Computed values

In4Ga2PAs5 in C2, neutral P-on-In antisite (next to 3 As and 1 P), 36-atom cell, from the pure elements by DFT (PBEsol) -> E_form 1.9 eV
RuCoNi₂ in R3̄m, (101̄0) slab, film thickness 4.4 Å by hybrid DFT (HSE06) (remark: doubtful: it includes the strain energy of another functional's geometry) -> E_surf 1.8 J/m²
IrPd₂Zn₅ in I4/mmm, neutral C in an interstitial position (Cᵢ), 32-site supercell by optB88-vdW -> mean density of states in a window of roughly ±0.4 eV centred on EF 0.286 states/eV per atom
ordered TiMo₄Ge₁.₅Si₁.₅ in P1, neutral Ge vacancy (VGe) (next to 2 Ge and 8 Mo), 32-site supercell by DFT (r2SCAN) -> mean density of states in a window of roughly ±0.4 eV centred on EF 0.534 states/eV per atom
Na₂AlScTeSe₃ in C2/m by hybrid DFT (HSE06) -> density 4.220 g/cm^3, mean nearest-neighbor separation 2.748 Å, lattice parameter a 13.69 Å, lattice parameter b 7.801 Å, cell length c 8.415 Å, lattice angle β of the conventional cell 122.3 degrees
CdI2-type cobalt(II) bromide, free-standing 2D crystal, layer count 1 by r2SCAN+rVV10 -> cleaving energy 0.2 J/m²
MnFe₅Co₆ in C2/m, substitutional Ni impurity at the Co site (NiCo) (next to 6 Fe and 2 Mn), site fraction 1/12 by HSEsol -> mean density of states in a window of roughly ±0.4 eV centred on EF 0.140 states/eV per atom, spin polarisation near the Fermi level 71.12 %, total magnetic moment per cell 58.9 Bohr magnetons, largest single-site spin moment (m_max) 3.668 Bohr magnetons
Cs2MnF2Cl4 in I4/mmm, (100) surface, 10.3 Å film by r2SCAN+rVV10 -> largest single-site spin moment (m_max) 2.663 Bohr magnetons
CaBiBS₄ in C2/m, free-standing 2D crystal, layer count 1 by DFT-LDA (remark: doubtful: it includes the strain energy of another functional's geometry) -> ΔHf -0.9 eV atom⁻¹
TiRh2Al in I4/mmm, (100) surface, 4.1 Å film by DFT-LDA -> mean density of states in a window of roughly ±0.2 eV centred on EF 0.816 states/eV per atom
Si₃C in R3, substitutional B impurity at the C site (BC) (site 3 of 3), site fraction 1/12 by TASK (remark: doubtful) -> total magnetic moment per cell 0.500 Bohr magnetons, largest single-site spin moment (m_max) 0.017 Bohr magnetons
CaO₄ in P2/m, (1 1 0) slab, film thickness 9.1 Å by vdW-DF3-opt2 (remark: doubtful: the average over energy may be far from the value at the Fermi level itself, and can even change the other way) -> mean density of states in a window of roughly ±0.2 eV centred on EF 1.235 states/eV per atom
Rh₃Sn in Pm3̄m, (1 1 1) slab, film thickness 11.3 Å by DFT (PBEsol) -> work function Φ 4.8 eV
gamma-gallium selenide in R3m, substitutional Na impurity at the Ga site (NaGa) (site 1 of 2), site fraction 1/14 by r2SCAN+rVV10 -> calculated maximum bandgap in the neighbourhood of the Fermi energy 0.617 eV, calculated energy of the lowest unoccupied state relative to the highest occupied state 0.617 eV [measured: undoped GaSe (R3m): band gap = 2.0 eV]
LuCuIn in P31m by DFT (r2SCAN) -> lattice parameter a 7.395 Å, cell length c 3.764 Å
Mg₂Pd₃Sb, (112̄0) thin film, film thickness ~9 Å, plane indexed on the ordered lattice by DFT (r2SCAN) -> mean density of states in a window of roughly ±0.2 eV centred on EF 0.335 states/eV per atom
TiVO₃ in P2₁/m, (0 1 0) slab, film thickness 10.1 Å by DFT (r2SCAN) (remark: doubtful) -> work function Φ 3.4 eV
GdNbO4 in C2/c, H substituting for O (4-fold site), 6.25% H by DFT (PBEsol) -> lattice parameter a 7.026 Å, lattice parameter b 11.03 Å, cell length c 5.069 Å, mean shortest interatomic distance from the doping site 1.910 Å, volume change per atom -0.068 %
CdZn3S4 in Pmn21 by DFT (r2SCAN) -> lattice parameter a 3.877 Å, lattice parameter b 6.767 Å, cell length c 12.77 Å, density 4.329 g/cm^3, mean nearest-neighbor separation 2.359 Å, separation of the closest pair of atoms 2.321 Å
Sr₄CaAl₉ in R3̄m by SevenNet-0 (machine-learned potential) -> bulk elastic modulus 44 GPa
CsCl-type MnPd, substitutional Cu impurity at the Mn site (CuMn), site fraction 1/16 by hybrid DFT (HSE06) -> mean density of states in a window of roughly ±0.4 eV centred on EF 0.360 states/eV per atom, spin polarisation near the Fermi level -1.82 %, total magnetic moment per cell 4.679 Bohr magnetons, largest single-site spin moment (m_max) 4.528 Bohr magnetons
Na3N in Pm-3m, O substituting for N, 1 in 8 by DFT (PBEsol) -> substitution energy -4.5 eV
Pb4SnS3Se2 in Imm2 by hybrid DFT (HSE06) -> average volume per atom 27 Å^3/atom
YIr₂O₆ in P3̄1m, (112̄0) slab, film thickness 5.2 Å by DFT-LDA (remark: not the ground state) -> mean density of states in a window of roughly ±0.2 eV centred on EF 0.980 states/eV per atom, largest single-site spin moment (m_max) 0.000 Bohr magnetons